Computed values

Within r²SCAN, Li2YbTl in No. 225 is found to have a volume per atom of 20.8 A^3/atom.

barium metatantalate in No. 123 was studied in r²SCAN, where its optical dielectric constant equals 4.92, its lowest optical phonon frequency at Γ equals 34 1/cm, its maximum phonon frequency ω_max at Γ (with NAC) equals 997 1/cm and its mean infrared-active phonon frequency equals 39 1/cm.

Within r²SCAN, La2CdO2Se2 in No. 137 is found to have a density ρ of 6.18 g/cm^3, a ΔE vs. competing phases of -13 meV per atom and a cohesive energy of the solid of 5.47 eV per atom. As measured, it has a density of 6.239 g/cm³ (tetragonal, calculated from lattice parameters).

Within HSE06, rhombohedral double perovskite Ba2BiSbO6 is found to have a computed band gap E_g of 2.86 eV.

potassium hexachloroniobate(V) in No. 216 was studied in r²SCAN+rVV10, where its computed band gap E_g equals 2.32 eV.

Mg2Zn3SeS4 in I-4m2 was studied in AMSET (r²SCAN's bands fitted to HSE06's, with spin-orbit coupling), where its μ_h (AMSET, 300 K) equals 16 cm2/V·s, its AMSET-predicted Seebeck coefficient α at n_h = 10¹⁹ cm⁻³ and T = 300 K equals 441 uV/K, its hole conductivity σ_p from AMSET (10¹⁹ holes/cm³, 300 K) equals 21 S/cm, its hole mobility μ_h at 300 K along the second-highest-mobility axis (AMSET) equals 20 cm2/V·s, its μ_p from AMSET at 300 K and 10¹⁹ holes/cm³ equals 13 cm2/V·s and its hole POP scattering rate at 300 K (undoped crystal) equals 72.2 per ps.

Within r²SCAN+D4, Cu2ZrCl6 in C2 is found to have a net spin moment of 0.00 Bohr magnetons per atom.

RbAuS in No. 63 was studied in HSE06, where its computed direct band gap equals 3.10 eV, its density ρ equals 5.48 g/cm^3 and its ΔE vs. competing phases equals -28 meV per atom.

CsBaBi in No. 62 was studied in r²SCAN+rVV10, where its volume per atom equals 49.3 A^3/atom.

chalcopyrite copper gallium telluride was studied in HSE06, where its net spin moment equals 0.00 Bohr magnetons per atom.

Within r²SCAN, aluminum vanadate in No. 2 is found to have a volume per atom of 14.4 A^3/atom.

Rb2NaZn3P3 in No. 189 was studied in rev-vdW-DF2, where its computed band gap E_g equals 0.59 eV.

Within PBEsol, MgPd5In3Si in No. 160 is found to have a net spin moment of 0.00 Bohr magnetons per atom.

Within r²SCAN, from the optical spectrum, Sr2GaSi3 in No. 187 is found to have a Drude plasma frequency of 4.67 eV.

LiBe2AlTe4 in No. 82 was studied in HSE06, where its computed direct band gap equals 2.70 eV.

mercury(I) perrhenate in No. 2 was studied in r²SCAN+rVV10, where its hole effective mass in the heaviest direction equals 2.16 m_e, its vertical energy spacing from the valence band edge to the next band below equals 1.34 eV, its minimum interband spacing to the next-higher band over near-edge electron states equals 0.43 eV, its minimum VB1–VB2 splitting over states near the VBM equals 1.20 eV, its energy of the lowest opposite-spin conduction state above the conduction band minimum equals 0.00 eV and its energy separation between the VBM and the opposite-spin valence band edge equals 0.00 eV.

Within r²SCAN, DyRh2Bi in No. 225 (remark: 4f moments left out) is found to have a net spin moment of 0.00 Bohr magnetons per atom.

Within r²SCAN+rVV10, lead iodide in No. 141 (remark: without LO-TO splitting) is found to have a top zone-centre optical mode of 84 1/cm. Measurements on PbI2 (layered hexagonal, P-3m1) find a highest zone-centre phonon of 94.1 cm⁻¹ (film, 300 K, Raman).

YNb3O6 in No. 189 (temperature: 600) was studied in Boltzmann equation in PET-MAD (on a structure that the potential relaxed and DFT didn't), where its average κ_L at 600 K (MLIP, BTE) equals 13.40 W/(m·K), its highest principal lattice thermal conductivity at 600 K from the Peierls–Boltzmann equation with a machine-learned force field equals 16.10 W/(m·K), its lowest principal lattice thermal conductivity (LTC) at 600 K from a phonon BTE calculation with a machine learning potential (MLP) equals 7.90 W/(m·K), its ratio of κ_L along the most conductive direction to that along the least conductive at 600 K (Boltzmann transport, ML interatomic potential) equals 2.03, its orientation-averaged phonon thermal conductivity at 600 K excluding phonon-isotope scattering (BTE with MLIP force constants) equals 13.40 W/(m·K) and its mean ratio of phonon linewidth to phonon frequency at 600 K from the Boltzmann equation with MLIP force constants equals 1.1 %.

Cd2GeTe4 in No. 121 was studied in r²SCAN+rVV10, where its net spin moment equals 0.00 Bohr magnetons per atom.

TaNb3B4O16 in P-4m2 was studied in HSE06, where its computed energy gap including spin-orbit interaction equals 4.39 eV.

Within r²SCAN+rVV10, CaBiO2I in No. 107 is found to have a density ρ of 6.44 g/cm^3, a ΔE vs. competing phases of 11 meV per atom and a cohesive energy of the solid of 4.42 eV per atom.

Within PBEsol, CoBe in No. 221 is found to have a volume per atom of 8.4 A^3/atom. Experiment gives it a volume of 8.85 Å³/atom (diffraction).

Within r²SCAN+rVV10, NaIn2Cl3 in Cmmm is found to have a m*_DOS,e of 0.81 m_e, a minimum directional electron effective mass of 0.20 m_e, an effective electron mass m_n* in the direction of largest mass of 1.55 m_e, a splitting between the lowest and next conduction bands at the conduction band minimum of 1.76 eV, a hole density-of-states effective mass of 0.24 m_e and a m_h* along the lightest direction of 0.18 m_e.